Q: What does PBEsol, quasi-harmonic to first order give for ErCuSi [P6$_{3}$/mmc]?
A: The average α$_{L}$ (PBEsol, 300–1000 K) is 8.9 10⁻⁶/K, the direction-averaged linear CTE at 300 K from PBEsol is 8.3 10⁻⁶/K, the GGA-PBEsol mean Grüneisen coefficient at 300 K is 1.12 and the (∂P/∂T)_V at 300 K from PBEsol is 2.49 MPa/K.

Task: estimate the GGA-PBEsol result for CaSbTe2 [P4/mmm] (wavelength: 800, thickness: 10).
Answer: minimum plasma frequency over polarization directions 6.64 eV, R at 800 nm 88 %, plasmonic quality factor −ε$_{1}$/ε$_{2}$ at 800 nm 4.42, lightness index L* 78, redness (a*) -1 and b* value 15

Q: What does r²SCAN give for HfZrO$_{2}$Se$_{2}$ [R3] (gap: G0W0, wavelength: 589, thickness: 500)?
A: The computed Kane parameter E$_{p}$ for the transition across the lowest direct bandgap is 0.02 eV.

Task: estimate the r²SCAN result for CsNbMoO$_{6}$ [P4$_{1}$].
Answer: theoretical density 4.83 g/cm³, energy above the convex hull of competing phases 8 meV atom⁻¹ and E$_{coh}$ per atom 5.84 eV/atom

Task: estimate the r²SCAN result for Ta$_{2}$Ni$_{2}$Ru [I4/mmm].
Answer: Fermi velocity (RMS average) 2.73 10⁵ m/s

Task: estimate the HSE result for Ge$_{2}$O$_{3}$Te [Ima2].
Answer: computed E$_{g}$ (direct) 2.95 eV

Q: What does r2SCAN+rVV10 give for LiEr$_{3}$SiS$_{7}$ [P6$_{3}$] (remark: 4f moments left out)?
A: The total magnetic moment per atom is 0.00 Bohr magnetons per atom.

Task: estimate the optB86b-vdW result for (NO$_{2}$)PF$_{6}$ [C2/m].
Answer: theoretical density 2.59 g/cm³ and energy above the convex hull of competing phases -69 meV atom⁻¹

Task: estimate the r²SCAN result for HfTaNb$_{4}$ [P4/mmm].
Answer: computed band gap 0.00 eV

Q: What does r2SCAN with independent particles and G0W0's gap, at 589 nm give for SnWO4 [P21/c] (gap: G0W0, wavelength: 589, thickness: 500)?
A: The refractive index at 589 nm (for photon energies below the direct gap) is 2.35 and the optical birefringence at λ = 589 nm (provided ħω is below the direct bandgap) is 0.150.

Task: estimate the r²SCAN result for Cu$_{2}$Bi$_{2}$Te [P$\bar{3}$m1].
Answer: total magnetic moment per atom 0.00 Bohr magnetons per atom

Task: estimate the r2SCAN+rVV10 result for germanium oxide [R3].
Answer: volume per atom 16.8 Å³ per atom
Measurements on GeO2 (P42/mnm) find a volume of 9.20 Å³/atom (diffraction).

Task: estimate the r2SCAN+rVV10 result for magnesium chlorite [Ccce].
Answer: minimum optical phonon frequency at q = 0 -70 cm-1 and top of the phonon spectrum at Γ with the LO–TO correction applied 907 cm-1

Task: estimate the HSE result for RbSbP$_{2}$S$_{6}$ [P2$_{1}$].
Answer: computed band gap 3.24 eV

Task: estimate the r2SCAN+rVV10 result for CsSb$_{3}$Te$_{2}$ [P$\bar{3}$m1].
Answer: theoretical density 5.89 g/cm³, energy above the convex hull of competing phases 96 meV atom⁻¹ and E$_{coh}$ per atom 2.69 eV/atom

Q: What does r²SCAN give for lead difluoride [P$\bar{6}$2c]?
A: The highest Γ-point phonon frequency without LO–TO splitting is 349 cm-1, the Raman shift of the strongest line from 120 to 400 cm⁻¹ is 208 cm-1, the Raman scattering efficiency of the strongest peak in the 120–400 cm⁻¹ range is 53.4 10⁻⁹ per cm and steradian, the differential Raman cross-section per unit volume summed over all non-LO lines between 120 and 400 cm⁻¹ is 178.6 10⁻⁹ per cm and steradian and the area of the dominant Raman band in the 120–400 cm⁻¹ window normalised to the whole-spectrum area is 18 %.
In experiments on PbF2 (Fm-3m), the highest zone-centre phonon is 257 cm⁻¹ (300 K, Raman scattering).